CrP4 (C2/c): calculated and measured properties

Bulk modulus. Measurements give 132.3 GPa (powder, X-ray diffraction in a diamond anvil cell). Calculations give 125 GPa with DFT-PBE, 96 GPa with DFT-r2SCAN and 139 GPa with DFT-PBEsol.